KLiMgSe2 in I-4m2; r²SCAN0; theoretical lowest direct bandgap: 4.666 eV
B7PSb6 in I-4m2; DFT-HSE06; theoretical lowest direct bandgap: 0.673 eV; reciprocal of the direction-averaged inverse hole effective mass: 0.221 m₀
HfZrSe3Te in P3m1, -2.25% uniaxial strain along [1-100], other dimensions held; DFT-PBEsol; mean density of states in a window of roughly ±0.2 eV centred on EF: 0.197 states/eV per atom
Pt2CuAl3 in P4/mmm; PET-MAD-S 1.6 (machine-learned potential); maximum zone-centre vibrational frequency of the computational cell: 357.8 cm-1
η-AuSn4 in Ccce, -0.8% equibiaxial strain in (001); DFT-r2SCAN (remark: without LO-TO splitting); maximum zone-center phonon frequency (no LO-TO splitting): 139 cm-1
CdO in Fm-3m, -2.4% uniaxial strain along [001]; DFT-HSE06; theoretical energy band gap: 0.8 eV; vs experimental value: unstrained CdO (Fm-3m): band gap = 0.84 eV (100 K, thermoreflectance)
Cu2SnS3 in Cc, +1% uniaxial strain along [001]; DFT-PBEsol; volume per atom: 20 Å³/atom; vs experimental value: unstrained Cu2SnS3 (Cc): volume = 20.06 Å³/atom (293 K, diffraction)
Y2SbTe in P4/mmm; DFT-HSE06; volume per atom: 29 Å³/atom